Computed values

At the DFT (PBEsol) level, trigonal InZnVF₆ in P312 (spins antiparallel between neighbouring (101̄1) planes) shows a D(E) averaged from about 0.4 eV below to about 0.4 eV above EF of 0.459 states/eV per atom, a largest single-site spin moment (m_max) of 1.511 μB and an energy relative to the ferromagnetically initialized configuration of 11.17 meV per V atom.
According to HSE06 hybrid DFT, trigonal CoCu₂In₃ in P3̄m1 has a D(E) averaged from about 0.2 eV below to about 0.2 eV above EF of 0.255 states/eV per atom.
According to r2SCAN+D3(BJ), monoclinic C₂H₆Zn in P2₁/c (at p = 1 GPa) (remark: doubtful) has a CBM effective mass of 1.78 m_e.
According to r2SCAN+rVV10, monoclinic C₂H₂N₆O₄ in P2₁/c (at p = 4 GPa) has a cell volume per atom of 9.2 Å³/atom. Measurements on C2H2N6O4 (P21/c) at ambient pressure find a volume of 11.47 Å³/atom (293 K, diffraction).
According to DFT (PBEsol), orthorhombic Cu₄CdHgBr₈ in Amm2 has a heat of formation of -0.53 eV/atom.
At the r2SCAN meta-GGA level, tetragonal ScPt₅In₂ in I4/mmm ((001)-plane biaxial strain: +1.5%) shows a D(E) averaged from about 0.2 eV below to about 0.2 eV above EF of 0.257 states/eV per atom, an E_strain of 4.797 meV per atom and a mean biaxial stress (tension positive) of 2.928 GPa.
According to DFT (PBEsol), rhombohedral SrVF₆ in R3̄m has a cell volume per atom of 12.6 Å³/atom.
At the DFT (PBEsol) level, monoclinic CuGeO₃ in P2₁/c ((001)-plane biaxial strain: +3%) shows a cell volume per atom of 10.6 Å³/atom. Experimentally, unstrained CuGeO3 (Pmma) has a volume of 11.95 Å³/atom (diffraction).
According to PET-MAD-S 1.6 (machine-learned potential), tetragonal Hg₈Ge in I4/mmm has a softest optical mode frequency at q = 0 (negative if unstable) of -71.40 1/cm.
According to PET-OMAD-S+D3(BJ) (machine-learned potential), InAlSe3 in Cmc21 (+1.5% biaxial strain in the (010) plane) has a cell volume per atom of 24.5 Å³/atom.
At the GW (G0W0@PBE) level, tetragonal MgTiO₃ in P4mm shows a calculated band gap of 4.52 eV. In experiments on MgTiO3 (R-3), the band gap is 3.7 eV (298 K).
According to DFT (PBEsol), rhombohedral Mg₂LuBiO₆ in R3 has an elastic tensor component C33 of 199.8 GPa, an elastic tensor component C44 of 78.70 GPa, a Poisson's ratio (Hill) of 0.269, an aggregate compressional wave velocity VP of 5.652 km/s, a transverse elastic wave velocity in the polycrystal of 3.177 km/s and a Debye temperature from elastic constants of 459.5 K.
At the r2SCAN meta-GGA level, triclinic CaZrSiGeO₇ in P1 shows a heat of formation of -3.05 eV/atom.
According to optB88-vdW, orthorhombic ZrV₂S in Cmcm has a calculated band gap of 0.00 eV.
According to r2SCAN meta-GGA, CsKLiSb in P21/m has a cell volume per atom of 38.7 Å³/atom.
At the r2SCAN meta-GGA level, trigonal GaAl₄BSb₆ in P3m1 shows an elastic tensor component C44 of 31.14 GPa, a Poisson's ratio (Hill) of 0.258, a Vickers hardness HV from an empirical formula of 5.120 GPa, an aggregate compressional wave velocity VP of 4.748 km/s, a transverse elastic wave velocity in the polycrystal of 2.713 km/s and a Debye temperature from elastic constants of 297.0 K.